DFT results

At the HSE level, Sn₂Mn₂Sm (I4/mmm, No. 139) shows a volume of 25.6 Å³ per atom.
According to DD-RSH-CAM, C₁₈H₁₀Cl₂O₂S₂ (P1̄, No. 2) (at a pressure of 8 GPa) has a calculated band gap of 2.35 eV. Measurements on C18H10Cl2O2S2 (P-1) at ambient pressure find an optical gap of 2.08 eV (295 K, optical spectroscopy).
According to N12, MoNb₂Ge₂Si₄ (C2, No. 5) (at a pressure of 6 GPa) has a density of states within about 0.2 eV of the Fermi level of 0.346 states/eV per atom.
At the GGA-PBEsol level, VTi₂Te₄ (P1̄, No. 2) (biaxially strained by +0.8% in the (001) plane) shows a lattice constant a of 3.729 Å, a lattice constant b of 6.857 Å, a lattice constant c of 7.302 Å, a density of 6.827 g/cm³, a mean distance to the nearest neighbour of 2.705 Å and a shortest distance from Ti to its first shell of neighbours of 2.695 Å.